We ran HSE06 on S_F (3-fold site) in LiSr₃Be₃B₃O₉F₄ in R3m (1 in 8) and found that its calculated widest DOS gap near the Fermi level EF is 4.284 eV, its calculated highest occupied to lowest unoccupied eigenvalue gap is 0.699 eV, its total spin magnetic moment of the cell is 1 μB and its largest atomic spin magnetic moment is 0.442 μB. When ZrMoHfTaC2N2 in C2/m is calculated with optPBE-vdW, the electronic density of states near the Fermi level (within about 0.4 eV) is 0.339 states/eV per atom. We ran HSE06 on Co₄Pt (110) in I4/m (4.0 Å film) and found that its electronic density of states near the Fermi level (within about 0.2 eV) is 0.257 states/eV per atom, its spin polarization ratio near the Fermi energy is -20.32 % and its largest atomic spin magnetic moment is 2.154 μB. We ran PBEsol on ZrWCoSi₂ (100) in I-4m2 (7.5 Å film) and found that its nearest-neighbor distance averaged over all atoms is 2.440 Å, its slab thickness d between the centres of the outermost atoms is 6.102 Å and its minimum nearest-neighbour distance is 2.307 Å. When the (110) surface of CsAuC2 in P4/mmm (13.4 Å film) is calculated with HSE06, the nearest-neighbor distance averaged over all atoms is 1.967 Å, the slab thickness d between the centres of the outermost atoms is 10.18 Å and the minimum nearest-neighbour distance is 1.235 Å. We ran LDA on SrPd₂P₄ (100) in I4/mmm (3.4 Å film) and found that its WF is 4.9 eV. In experiments on Bi2WO6 (Pca21), the formation enthalpy is -1441 kJ/mol (oxide-melt solution calorimetry). When BWO in Aea2 is calculated with r²SCAN, the formation energy from the elements is -1.9 eV per atom. We ran r²SCAN on a neutral Zr vacancy in ScAgZrSe4 in Imma (28-atom cell, from the pure elements) and found that its energy of formation is 7.7 eV. We ran BLYP on a neutral Cu vacancy in YScCu in P4/nmm (24-atom cell) and found that its electronic density of states near the Fermi level (within about 0.4 eV) is 1.176 states/eV per atom. We ran HSE06 on Ni₅AuInCo in Immm and found that its electronic density of states near the Fermi level (within about 0.4 eV) is 0.300 states/eV per atom, its spin polarization ratio near the Fermi energy is -26.66 % and its largest atomic spin magnetic moment is 2.224 μB. When LaYAsSb in R3m is calculated with HSE12s, the calculated band gap Eg is 0.0 eV. We ran PET-OMat-S (machine-learned potential) on Au₈Ag (110) in I4/mmm (6.1 Å film) and found that its surface energy γ is 0.8 J m-2. We ran HSE06 on a neutral Ag-on-Al antisite (site 4 of 4) in Ag5CuAl4 in Pm (40-atom cell) and found that its electronic density of states near the Fermi level (within about 0.4 eV) is 0.220 states/eV per atom. When a neutral As vacancy in Al4PAsSb2 in Amm2 (48-atom cell) is calculated with PBEsol, the mean outward relaxation of the nearest neighbours around the defect is -0.367 Å and the displacement d_max of the most displaced host atom is 0.536 Å. When IrCo (10-10) in P-3m1 (9.2 Å film) is calculated with r²SCAN (remark: doubtful: it includes the strain energy of another functional's geometry), the surface energy γ is 2.3 J m-2. When V_H⁰ (site 1 of 3) in KH₃O₂ in P2₁/c (24-atom cell, from the pure elements) is calculated with HSE06, the energy of formation is 3.1 eV. When MgGa₁₂ in Im-3 is calculated with PBEsol, the electronic density of states near the Fermi level (within about 0.4 eV) is 0.399 states/eV per atom. In experiments on UBi2 (P4/nmm), the band gap is 0 eV (a metal, no gap). We ran LDA on uranium dibismuthide in P4/nmm (remark: not the ground state) and found that its calculated band gap Eg is 0.0 eV. We ran vdW-DF-C09 on La₄SnSe₃ (100) in I4/mmm (15.4 Å film) (remark: doubtful: it includes the strain energy of another functional's geometry) and found that its surface energy γ is 0.8 J m-2. We ran r2SCAN+D3(BJ) on V_Te⁰ (next to 4 Te) in diindium pentatelluride in C2/m (35-atom cell) and found that its total spin magnetic moment of the cell is 2 μB and its largest atomic spin magnetic moment is 0.296 μB. When Re substituting for Cu in triclinic CuWO4 in P-1 (1 in 4) is calculated with PBEsol (remark: not the ground state; doubtful: two programs disagree under PBEsol), the largest atomic spin magnetic moment is 1.195 μB. In the lab, SnS2 (P-3m1) shows a band gap of 2.28 eV (single crystal, 300 K, indirect, XPS and IPES). We ran DD-RSH-CAM on 2H-tin(IV) sulfide and found that its calculated widest DOS gap near the Fermi level EF is 2.574 eV and its calculated highest occupied to lowest unoccupied eigenvalue gap is 2.574 eV. We ran HSEsol on the (010) surface of TiVO4 in Imm2 (7.5 Å film) and found that its net magnetic moment μ is 0.2 Bohr magnetons per atom. When Nb_Si in beta-yttrium pyrosilicate (1 in 6) is calculated with PBEsol (remark: doubtful: two programs disagree under PBEsol), the largest atomic spin magnetic moment is 0.405 μB. We ran SOGGA on V_Ga⁰ (site 1 of 3) in Sr₂Pt₃Ga₄Sn in P-4m2 (30-atom cell, from the pure elements) (remark: doubtful: it includes the strain energy of another functional's geometry) and found that its energy of formation is 2.2 eV. When V_Ta⁰ (site 1 of 2) in LuScTa₂O₈ in P2 (24-atom cell, from the pure elements) is calculated with r²SCAN, the energy of formation is 16.8 eV. We ran PBEsol on a neutral Al-on-In antisite (site 1 of 2) in In2GaAlAs4 in R3m (32-atom cell, from the pure elements) and found that its energy of formation is -0.5 eV. When Sr₃AsBi in Pmmn is calculated with r2SCAN+SOC (remark: doubtful: it includes the strain energy of another functional's geometry), the formation energy from the elements is -1.2 eV per atom. We ran PBEsol on CaMg3O12 in C2 and found that its hole eff. mass (directional harmonic avg.) is 2.389 m_e and its mixing energy relative to CaO₃ and MgO₃ in the Aea2 structure is -5.328 meV per atom. When Mn4CrO8 in C2/m is calculated with PBEsol+DMFT (remark: not the ground state), the long-time d-shell moment in the paramagnet (maximum over sites) is 4.798 μB and the largest instantaneous d-shell moment m_inst is 4.818 μB. We ran r2SCAN+rVV10 on Br_Se (site 4 of 4) in ZrSnSe₄ in Cmc2₁ (1 in 24) and found that its calculated widest DOS gap near the Fermi level EF is 0.591 eV and its calculated highest occupied to lowest unoccupied eigenvalue gap is 0.000 eV. We ran HSE06 on Rh₂Ni (10-10) in P-3m1 (6.8 Å film) and found that its net magnetic moment μ is 0.9 Bohr magnetons per atom.